Computed values

Calculations on MnCoSi (Pnma) with MACE-MPA-0 (machine-learned potential) yield a V/N of 12.0 Å³/atom. In experiments on it, the volume is 12.27 Å³/atom (diffraction).
Calculations on AgAl3 (#12) with DFT-PBEsol yield a shortest interatomic distance of 2.734 angstrom.
Calculations on the (010) facet of GaAlB2N4 (#8) (5.7-Å-thick slab) with DFT-PBEsol yield an average nearest-neighbor distance ⟨dNN⟩ of 1.584 angstrom, a slab thickness d between the centres of the outermost atoms of 4.661 angstrom and a shortest interatomic distance of 1.441 angstrom.
Calculations on a two-dimensional (2D) nanosheet of ordered Hf0.5Ti0.5S2 with DFT-PBE yield a unit-cell edge length a of 3.546 angstrom, a b lattice parameter of 6.131 angstrom and a z_max − z_min of the atomic positions of 2.898 angstrom.
Calculations on the (100) facet of Au2SnTe3 (#44) (9.1-Å-thick slab) with PET-OMAD-S (machine-learned potential) yield a γ_surf of 0.20 J m-2.
Calculations on the (11-20) facet of Ge3Si2C3 (#156) (6.6-Å-thick slab) with PW91 (remark: doubtful) yield an electronic DOS in a window of about ±0.2 eV centered on the Fermi energy of 0.144 states/eV per atom.
Calculations on the (0001) facet of beta-Si3N4 (#176) (7.3-Å-thick slab) with vdW-DF-C09 yield a calculated Eg of 1.80 eV. Measurements on bulk Si3N4 (amorphous) find a band gap of 5.0 eV (stoichiometric).
Calculations on Cd substituting for Ga in zinc-blende GaSb (F-43m) (25% Cd) with rSCAN (remark: doubtful) yield a net magnetic moment of the simulation cell (spin only) of 0.228 Bohr magnetons and a largest local magnetic moment (spin contribution) of 0.024 Bohr magnetons.
Calculations on WCu (#67) with DFT (LDA) yield an enthalpy of formation of 0.23 eV per atom.
Calculations on the (010) facet of MgCu2TiO4 (#12) (7.6-Å-thick slab) with DFT-PBE yield an ionization potential (IP) of 4.64 eV.
With DFT (LDA), we obtain for a neutral vanadium self-interstitial in Bi3V3N8 (#6) (28-atom host supercell) a net magnetic moment of the simulation cell (spin only) of 0.988 Bohr magnetons and a largest local magnetic moment (spin contribution) of 0.335 Bohr magnetons.
With hybrid DFT (HSE06), we obtain for In incorporated on the Ge sublattice in GeSi2N4 (#74) (site fraction 1/4) a calculated largest spacing between adjacent energy levels near the Fermi level of 2.162 eV and a calculated energy gap between occupied and unoccupied states of 0.000 eV.
Calculations on L12 PtNi3 (Pm-3m) with DFT (r2SCAN) yield a net magnetic moment μ of 0.73 Bohr magnetons per atom. In experiments on PtNi3 (Pm-3m), the saturation moment per atom is 0.38 μB (Cu3Au type (L1_2), ordered, annealed, ordered; extrapolated to 0 K).
With DFT (r2SCAN), we obtain for a neutral Si vacancy (site 6 of 7) in W3MoGeSi7 (Pm) (24-atom cell) a mean outward NN displacement Δr around the defect of -0.018 angstrom and a maximum displacement of a host atom from its unrelaxed position of 0.112 angstrom.
With PBE+D3, we obtain for Ge incorporated on the Si sublattice (site 3 of 4) in ordered Ba0.75Sr0.25Si2 (#12) (site fraction 1/24) (remark: doubtful: it includes the strain energy of another functional's geometry) a substitutional energy of -0.14 eV.
Calculations on neutral antisite Mo on the Hf sublattice in MgCu2-type HfMo2 (hafnium-rich, 24 atoms/cell) with SevenNet-l3i5 (machine-learned potential) yield a defect formation energy of 1.43 eV.